Simulation summary

At the DFT (PBE) level, W2MoO9 [Cmmm] (+1% uniaxial strain along [100]) (remark: doubtful: the gap is so narrow that the bands may be inverted) shows a me* of 0.23 m₀.
At the DFT (PBE) level, Ag3Cu3Sn2 [Pm] (+1% uniaxial strain along [001]) shows a N(E) within ~0.2 eV of EF of 0.259 states/eV per atom, a strain energy per atom of 0.200 meV/atom and an axial stress under uniaxial loading (tensile positive) of 0.466 GPa.
When PtSi (Pnma) is measured, the volume is 14.95 Å³/atom (diffraction). According to PW91, PtSi [P213] has an average volume per atom of 15.4 Å³/atom.
According to rev-vdW-DF2, WMoSeTe3 [P3m1] has an enthalpy of formation of -0.24 eV atom⁻¹.
At the PET-OMAD-S (machine-learned potential) level, Zn6S5Te [Cm] (uniaxial strain ε = +2% along [100]) shows a strain energy per atom of 2.119 meV/atom and an axial stress under uniaxial loading (tensile positive) of 1.699 GPa.
According to rigid-ion Morse (force field), CoZn5O6 [P3m1] ((0001) plane strained biaxially by +2%, remaining dimensions unchanged) has a strain energy per atom of 9.327 meV/atom and a mean in-plane stress σ∥ (positive = tensile) of 6.082 GPa.
According to PBE+U, Li2CrI6O18 [P3] has an enthalpy of formation of -1.14 eV atom⁻¹.
According to PET-MAD-S 1.6 (machine-learned potential), SiO2 [P1] ((001) plane strained biaxially by -0.5%) has a strain energy per atom of 0.247 meV/atom and a mean in-plane stress σ∥ (positive = tensile) of -0.448 GPa.